Computed values

r2SCAN gives chalcopyrite AgGaSe2 in I-42d a crystal density of 5.600 g/cm³, an average nearest-neighbor distance ⟨dNN⟩ of 2.480 Å, a lattice parameter a of 6.011 Å, a cell parameter along the c axis of 11.02 Å and a mean interatomic distance between silver and its 4 nearest neighbouring atoms of 2.650 Å. Experimentally, AgGaSe2 (I-42d) has a density of 5.84 g/cm³ (chalcopyrite, X-ray) and a = 5.985, c = 10.9 Å (chalcopyrite, 298 K).
SevenNet-0 (machine-learned potential) gives monoclinic CaBi2S3O in Cm, #8 a volume of 25.6 A^3/atom.
MS2 gives trigonal Sn2SiGe3 in P3m1, #156 a DOS near EF (about ±0.2 eV) of 0.030 states/eV per atom.
revTPSS predicts that tetragonal MnReRh4Al6 in I4/mmm, #139 (remark: doubtful: it includes the strain energy of another functional's geometry) has a formation energy per atom of -0.79 eV per atom.
HSE06 predicts that VMnAl2 in F-43m has a calculated electronic band gap of 0.49 eV.
r2SCAN predicts that Be2Cd4SeTe5 in P3m1 has a crystal density of 5.495 g/cm³, an average nearest-neighbor distance ⟨dNN⟩ of 2.590 Å, a lattice parameter a of 4.363 Å, a cell parameter along the c axis of 21.71 Å and a mean Be-site bond distance (CN = 4) of 2.543 Å.
r2SCAN predicts that Hg8S6TeSe in Pm has a lowest zone-centre optic mode frequency (negative when imaginary) of 15.65 cm-1.
MACE-MPA-0 (machine-learned potential) predicts that cubic FeSi2 (iron disilicide) in Fm-3m, #225 ((111) biaxial strain, ε∥ = +1%, ε⊥ = 0) has an energy difference ΔE with respect to the unstrained lattice of 2.593 meV per atom and an average in-plane stress (tensile positive) of 3.110 GPa.
LDA gives hcp cadmium metal (P = 6 GPa) (remark: doubtful: the k-mesh, or the interpolation on it, may be too coarse) a basal-plane ρλ of 10.80 10⁻¹⁶ Ω m² and a ρλ along the c-axis of 7.564 10⁻¹⁶ Ω m².
WC gives delafossite LaCuO2 in R-3m, #166 (uniaxial strain ε = +3% along [11-20]) a volume of 18.0 A^3/atom. Measurements on unstrained LaCuO2 (R-3m) find a volume of 18.10 Å³/atom (diffraction).
PBEsol predicts that orthorhombic WSi3C4 in Amm2, #38 ((001)-plane biaxial strain: -3%) has a volume of 10.7 A^3/atom.
PBEsol predicts that trigonal GaGeP in P3m1, #156 ([0001]–[11-20] shear strain: +3%) has an energy difference ΔE with respect to the unstrained lattice of 2.702 meV per atom and a tangential stress of 1.372 GPa.
PBEsol gives rhombohedral Mg3N2 (magnesium nitride) in R-3c, #167 (P = 16 GPa) a volume of 10.7 A^3/atom.
r2SCAN gives trigonal Ba2SrIn2 in P-3m1, #164 a volume of 42.9 A^3/atom.
PBEsol predicts that tetragonal NiCuSn in I4/mmm, #139 has a volume of 14.4 A^3/atom.
LDA predicts that L12 VRh3 (remark: without LO-TO splitting) has a highest-frequency Γ mode without LO–TO splitting of 240 cm-1.
DD-RSH-CAM predicts that trigonal Hf2PtS5Se in P3m1, #156 has a calculated minimum direct band gap of 2.116 eV.
PBEsol gives Mo3TiV2C6 in P3m1 a volume of 9.6 A^3/atom.
PET-OMAD-S (machine-learned potential) gives Cd3Zn3S2Te4 in Cm (+1.5% biaxial strain in the (001) plane) (remark: without LO-TO splitting) a highest-frequency Γ mode without LO–TO splitting of 270 cm-1.
rSCAN gives orthorhombic TiTaWMo in Pmmm, #47 a volume of 16.2 A^3/atom.
vdW-DF3-opt2 predicts that trigonal PtZr2S3Se3 in P3m1, #156 has a formation energy per atom of -1.18 eV per atom.
r2SCAN+rVV10 predicts that CoNiHg2 in P4/mmm (remark: not the ground state) has a DOS near EF (about ±0.2 eV) of 0.488 states/eV per atom, a mean Fermi speed of 5.503 10⁵ m/s, a spin polarization near EF of -11.14 % and a largest local spin magnetic moment μ_spin of 1.825 μB.
r2SCAN+rVV10 predicts that orthorhombic NbCrCo in Imma, #74 (P = 6 GPa) has a DOS near EF (about ±0.2 eV) of 1.210 states/eV per atom.
r2SCAN gives trigonal GeSiC in P3m1, #156 (uniaxial strain ε = -1% along [0001]) a volume of 14.0 A^3/atom.
r2SCAN+SOC gives Ge2Si in Imma a calculated electronic band gap of 0.61 eV.
HSE06+D3(BJ) predicts that monoclinic ordered AlSe0.25S0.75 in Cm, #8 has a calculated electronic band gap of 1.86 eV.
r2SCAN+rVV10 predicts that TaCo2Al in Fm-3m (-0.75% biaxial strain in the (001) plane) has a DOS near EF (about ±0.2 eV) of 0.205 states/eV per atom, a mean Fermi speed of 4.901 10⁵ m/s, a spin polarization near EF of 100 %, a largest local spin magnetic moment μ_spin of 1.154 μB, an energy difference ΔE with respect to the unstrained lattice of 1.579 meV per atom and an average in-plane stress (tensile positive) of -2.634 GPa. In the lab, unstrained TaCo2Al (Fm-3m) shows an ordered moment of 0.75 μB (for Co).
SG4 predicts that tetragonal ScB4N5 in I-4m2, #119 has a lowest zone-centre optic mode frequency (negative when imaginary) of 42.36 cm-1.
SevenNet-l3i5 (machine-learned potential) gives D03 Fe3Ga ([001]–[110] shear strain: +6.75%) (remark: without LO-TO splitting) a highest-frequency Γ mode without LO–TO splitting of 273 cm-1.
r2SCAN predicts that CuCd in Pnma has a crystal density of 9.228 g/cm³, an average nearest-neighbor distance ⟨dNN⟩ of 2.692 Å, a lattice parameter a of 5.159 Å, a lattice parameter b of 4.478 Å, a cell parameter along the c axis of 5.483 Å and a mean Cu-site bond distance (CN = 12) of 2.812 Å.
HSE06 gives rutile germania in P4_2/mnm, #136 (+2% strain along [110], no Poisson relaxation) a calculated electronic band gap of 3.55 eV. Experiment gives unstrained GeO2 (rutile, P42/mnm) an optical gap of 5.35 eV (direct-allowed transition).
PBEsol predicts that cubic WSi in P2_13, #198 (lattice fixed to that of CrSi) has a calculated electronic band gap of 0.00 eV.